Simulation summary

trirutile ZnTa2O6 was studied in PET-OMat-S (machine-learned potential), where its frequency of the lowest Γ-point optical mode (negative values denote imaginary frequencies) equals 29.62 cm-1.

An atomically thin sheet of SnTiS2Se2 was studied in r2SCAN meta-GGA, where its DOS near EF (about ±0.2 eV) equals 0.178 states/eV per atom.

hexagonal CsMgCl3 ((0001) plane strained biaxially by +1%) was studied in DFT (PBE), where its direction-averaged hole mass mh (harmonic mean) equals 2.462 mₑ, its total energy per atom referenced to zero strain equals 0.308 meV per atom and its ⟨σ∥⟩ (tension positive) equals 0.283 GPa.

When AuZn (Pm-3m) is measured, the band gap is 0 eV (CsCl type, a metal, no gap). Within DFT (PBE), B2 AuZn in Pm-3m is found to have a calculated electronic band gap of 0.00 eV.

In experiments on GaAs (zincblende, F-43m) at ambient pressure, the hole mass is 0.45 m_e. zinc-blende GaAs in F-43m (at 3 GPa) was studied in MS2, where its direction-averaged hole mass mh (harmonic mean) equals 0.142 mₑ.

the Pr-Au-Cd compound PrAuCd in P63/mmc was studied in DFT (PBE), where its DOS near EF (about ±0.2 eV) equals 1.954 states/eV per atom, its spin polarization near the Fermi level equals 63.51 % and its highest spin magnetic moment among all atomic sites equals 2.104 Bohr magnetons.

Measurements on unstrained Fe (Im-3m) find a volume of 11.73 Å³/atom (diffraction). Fe in I4/mmm ((001) plane strained biaxially by -1%) was studied in MACE-MPA-0 (machine-learned potential), where its volume equals 10.2 Å3/atom.

Ga2TeS in R-3m was studied in r2SCAN meta-GGA, where its enthalpy of formation equals -0.26 eV atom⁻¹.